rhombohedral K1 La1 O2 in R3m
functional: PBEsol
calculated energy gap: 3.78 eV

PdNb2Te6 in C2/m
functional: HSE06
calculated energy gap: 0.00 eV

ScIrGa2 in Cmcm, at 4.5 GPa
functional: r2SCAN
calculated energy gap: 0.00 eV

rhombohedral Li3 S1 Se3 Ta1 in R3m
functional: DD-PBE0
calculated energy gap: 4.78 eV

orthorhombic Sn1 Ti3 in Pmmn, keeping the Ti₃Al lattice
functional: LDA
calculated energy gap: 0.00 eV

tetragonal Mg1 O2 Zn1 in P4/mmm, at 10 GPa
functional: DD-r²SCANH
calculated energy gap: 4.93 eV
experimental value: Mg0.5Zn0.5O (alloy): band gap 4.5 eV (film, metastable solid solution)

TiSnS3Se in Pm, at 4 GPa
functional: OFR2
calculated energy gap: 0.00 eV

K2ThCu2S4 in C2/m, at 1.5 GPa
functional: HISS
calculated energy gap: 2.31 eV
experimental value: K2ThCu2S4 (C2/m) at ambient pressure: optical gap 2.17 eV (at an unstated temperature, by optical spectroscopy)